DFT results

Q: What does an estimate of Ce³⁺'s light (PBEsol ΔSCF and a learned potential's force constants, scaled to measurement) give for La12Sc8Al11BO48 in I-4, No. 82 (site: La1)?
A: The estimated Ce³⁺ 5d–4f photoluminescence (PL) energy is 1.85 eV.

Q: What does r2SCAN give for NaInTe2 in I4/mcm, No. 140?
A: The mass density is 5.13 g cm⁻³, the energy above the lowest-energy combination of other phases is 7 meV/atom and the E_coh is 2.75 eV/atom.

Task: estimate the r2SCAN result for In8W7Se14S8 in R3.
Answer: mass density 6.09 g cm⁻³, energy above the lowest-energy combination of other phases 20 meV/atom and E_coh 4.34 eV/atom

Q: What does r2SCAN+rVV10 give for CsPd2Sb2 in I4/mmm, No. 139?
A: The total magnetic moment per atom is 0.00 μ_B/atom.

Task: estimate the r2SCAN result for the (201) surface of Ag2ZnO2 in P41212.
Answer: surface energy σ 0.87 J/m2

Task: estimate the r2SCAN result for CuAlSi2N4 in Pc, No. 7.
Answer: mass density 4.26 g cm⁻³, energy above the lowest-energy combination of other phases 85 meV/atom and E_coh 5.57 eV/atom

Q: What does r2SCAN give for Mg14Rh6IrCu21 in R-3, No. 148?
A: The bulk modulus K is 121 GPa.

Task: estimate the r2SCAN+rVV10 result for HfGeSe3 in Pnma, No. 62.
Answer: E_f -1.01 eV/atom

Task: estimate the HSE06 result for Ba12Sr4Ca7Mo8O45(BO3) in P1, No. 1.
Answer: E_f -2.68 eV/atom

Task: estimate the r2SCAN result for the (110) Cu2Mo4O13 surface in P-1, No. 2.
Answer: surface energy σ 0.22 J/m2

Q: What does learned potential, on a structure that it relaxed and DFT didn't give for the (110) facet of gupeiite (triiron silicide) (slab: large)?
A: The E_ads of COOH (MLIP energy and geometry, no DFT relaxation) is -1.30 eV, the E_ads of HCOO (MLIP energy and geometry, no DFT relaxation) is -1.58 eV and the E_ads(COOH) − E_ads(HCOO) (MLIP energies, MLIP-relaxed geometry, no DFT relaxation) is 0.28 eV.

Task: estimate the r2SCAN+rVV10 result for NaCaMgHfCo3Si3 in P4/nmm, No. 129.
Answer: bulk modulus K 45 GPa

Task: estimate the HSE06+D3 result for Pr2SeS2 in I-42d.
Answer: average volume per atom 23.8 Å³ per atom

Q: What does HSE06 give for silver antimonate in Pn-3, No. 201?
A: The theoretical electronic band gap is 1.95 eV.
Measurements on AgSbO3 (phase not stated) find a band gap of 2.3 eV.

Q: What does r2SCAN give for Zr32Au14C16PS in Amm2?
A: The E_f is -0.83 eV/atom.

Q: What does r2SCAN give for V4Mn3Co in Im-3m, No. 229?
A: The average volume per atom is 12.4 Å³ per atom.

Task: estimate the r2SCAN+D4 result for Pt2GaGeSe8 in C2/m.
Answer: E_f -0.39 eV/atom

Q: What does r2SCAN give for TlCo3O6 in C2/m?
A: The E_f is -1.18 eV/atom.

Task: estimate the r2SCAN result for Li2RuAl in F-43m.
Answer: shear modulus G 42 GPa and Young's modulus of elasticity 110 GPa

Task: estimate the HSE06 result for AgGa11O17 in Cmcm, No. 63.
Answer: theoretical minimum direct energy gap 3.62 eV and theoretical fundamental gap including spin–orbit effects 3.51 eV

Task: estimate the r2SCAN result for Re4MnC3 in P-6m2, No. 187.
Answer: theoretical electronic band gap 0.00 eV

Task: estimate the HSE06 result for Ba16Hf8S35 in P1, No. 1.
Answer: theoretical minimum direct energy gap 0.91 eV

Q: What does r2SCAN+rVV10 give for the (100) HgGeSe surface in P21/m, No. 11?
A: The work function is 4.32 eV.

Task: estimate the r2SCAN+rVV10 result for BiIn2O2F5 in Pnma, No. 62.
Answer: bulk modulus K 117 GPa